HSE06+D3 run on tetragonal ZnBeTe₂ (P4̄m2) finished: calculated smallest direct gap = 2.71 eV, calculated E_g (with SOC) = 2.05 eV, ρ = 5.64 g/cm³, E_hull (compound itself excluded from the hull) = 25 meV/atom
r2SCAN meta-GGA run on orthorhombic Ca₄GaSi₃ (Pmm2) finished: average volume per atom = 24.4 A^3/atom
r2SCAN meta-GGA run on Sn4GeTe4Se (R3m) finished: magnetic moment per atom = 0.00 Bohr magnetons per atom
r²SCAN+rVV10 run on orthorhombic Y₃AlS₆ (Cmc2₁) finished: shear modulus of elasticity = 34 GPa, E = 87 GPa
HSE06 hybrid DFT run on monoclinic Cu₂CdSiTe₂S₂ (C2) finished: average volume per atom = 23.5 A^3/atom
HSE06 hybrid DFT run on SrCaO2 (P4/mmm) finished: calculated smallest direct gap = 4.94 eV
DD-r²SCANH with spin-orbit coupling run on tetragonal Ga₂SiS (I4̄2d) finished: smallest vertical gap relative to the band gap E_g, both from DD-r2SCANH = 0.22 eV
r²SCAN+rVV10 run on tetragonal ScNb₂O₆ (P4₂/mnm) finished: energy advantage of parallel spin alignment over the best alternative arrangement = -12 meV per magnetic atom
HSE06 hybrid DFT run on rhombohedral boron subarsenide (R3̄m) finished: calculated smallest direct gap = 3.58 eV, calculated E_g (with SOC) = 3.40 eV; vs lab value: band gap = 3.47 eV; B6As (R-3m): smallest direct gap = 3.46 eV (film, room-temperature spectroscopic ellipsometry)
r2SCAN meta-GGA run on tetragonal mercury(II) oxide finished: ρ = 12.54 g/cm³, E_hull (compound itself excluded from the hull) = 163 meV/atom, cohesive energy = 1.89 eV/atom, DOS at the Fermi level = 0.22 per eV per atom; vs lab value: HgO (Pnma): cohesive energy = 401.32 kJ/mol (enthalpy of atomisation at 298 K); HgO (montroydite, orthorhombic, Pnma): density = 11.1 g/cm³ (277 K)
r2SCAN meta-GGA run on TiFe2B4 (Immm), (114) surface finished: workfunction = 4.43 eV
r2SCAN meta-GGA run on tetragonal Ga₂GeTe (I4̄2d) finished: calculated E_g = 0.67 eV
r2SCAN meta-GGA run on CrTiVSe4 (Cm) finished: shear modulus of elasticity = 46 GPa, E = 113 GPa
r²SCAN+U run on rhombohedral NiPdF₆ (R3̄) finished: maximum local moment m_max = 1.73 μB, μ_0M_s = 0.25 T, energy advantage of parallel spin alignment over the best alternative arrangement = 1 meV per magnetic atom; vs lab value: saturation moment per atom = 0.177 μB (LiSbF6 type, 4.2 K, magnetization vs 1/H)
r²SCAN+rVV10 run on orthorhombic Ta₃AlC (Cmcm) finished: magnetic moment per atom = 0.00 Bohr magnetons per atom
r2SCAN meta-GGA run on orthorhombic K₃Hg₁₁ (Immm) finished: shear modulus of elasticity = 4 GPa, E = 11 GPa
r2SCAN meta-GGA run on ThRh4Zn3 (R-3m) finished: ΔE_f = -0.60 eV/atom
Boltzmann equation in r²SCAN run on wurtzite-stannite copper zinc germanium sulfide (Pmn2₁) finished: relative coherence contribution to the lattice thermal conductivity at 300 K (BTE, r2SCAN) = 2.00 %, highest-to-lowest directional ratio of lattice thermal conductivity κ_l at 300 K obtained by solving the BTE with r2SCAN force constants = 1.21, minimum over directions of the lattice thermal conductivity κ_l at 300 K from r2SCAN Boltzmann transport = 7.65 W/mK, mean ratio of phonon line width to phonon frequency at 300 K (DFT-BTE, r2SCAN) = 2.60 %, lattice thermal conductivity (κ_xx + κ_yy + κ_zz)/3 at 300 K in r2SCAN = 8.63 W/mK
r2SCAN meta-GGA run on Gd2WO6 (P212121) finished: ρ = 8.15 g/cm³, E_hull (compound itself excluded from the hull) = 8 meV/atom, cohesive energy = 6.91 eV/atom
r2SCAN meta-GGA run on Zn3TeSe2 (Cc), (101) surface finished: surface energy σ = 0.37 J/m2
r2SCAN meta-GGA run on Zr₂InC MAX phase finished: ρ = 6.98 g/cm³, E_hull (compound itself excluded from the hull) = -37 meV/atom, DOS at the Fermi level = 0.26 per eV per atom; vs lab value: density = 7.1 g/cm³ (theoretical density from lattice parameters)
r2SCAN meta-GGA run on hexagonal Ca₅CuSi₃ (P6₃/mcm) finished: ρ = 2.57 g/cm³, E_hull (compound itself excluded from the hull) = 227 meV/atom, cohesive energy = 3.43 eV/atom, DOS at the Fermi level = 0.48 per eV per atom
r²SCAN+rVV10 run on tetragonal Cd₄TeSe₂S (I4̄2m) finished: average volume per atom = 28.9 A^3/atom
derived from AMSET without the carriers' screening of phonons (r²SCAN's bands fitted to HSE06's, with spin-orbit coupling), and from the phonons' Boltzmann equation (r²SCAN) run on pseudowollastonite-type SrGeO3 (C2/c) finished: figure of merit zT at 900 K and optimal electron doping, with κ_l scaled from its 300 K value = 0.1517
r²SCAN with independent particles and HSE06's gap, where absorption reaches 1 per μm run on monoclinic Sr₂Ti₃O₈ (C2/m), gap: HSE06, wavelength: 589, thickness: 500 (remark: by direct transitions alone, 0.22 eV above the indirect gap) finished: optical absorption edge taken at α = 1 μm⁻¹ = 4.77 eV
r2SCAN meta-GGA run on monoclinic Mg₂HfO₄ (C2/m) finished: compression modulus = 143 GPa
r2SCAN meta-GGA run on orthorhombic Ba₇Al₄Ge₉ (Fmm2), (130)-oriented surface finished: surface energy σ = 0.65 J/m2
r2SCAN meta-GGA run on tetragonal Ga₄GeSb₂Se (I4̄2m) finished: calculated Kane energy at the minimum direct band gap = 7.84 eV
r2SCAN meta-GGA run on stannite CZTS, (111)-oriented surface (remark: may be polar) finished: surface energy σ = 0.55 J/m2
r²SCAN+rVV10 run on orthorhombic MgInBr₃ (Pnma) finished: ΔE_f = -1.32 eV/atom
PBEsol, with HSE06's band energies run on orthorhombic BaO₃ (Aea2) finished: share of electron resistivity from LA and TA phonon scattering (nearest 5%) = 5 %, electron momentum scattering time = 5 fs, best-axis electron mobility from a full-matrix-element calculation = 8 cm² V⁻¹ s⁻¹, thermopower magnitude at an electron density of 10¹⁸ cm⁻³ from the same model = 470 μV/K, HSE06 electron DOS effective mass = 1.13 mₑ, weighted electron mobility μ(m*_DOS/m_e)^(3/2) = 8 cm² V⁻¹ s⁻¹
Meep, on r²SCAN+rVV10 run on rhombohedral Ba₂Rh₃Sn (R3̄m) finished: extinction ratio of the wire grid at 193 nm = 14.7 dB, pass-axis transmittance of the wire grid at 193 nm = 25 %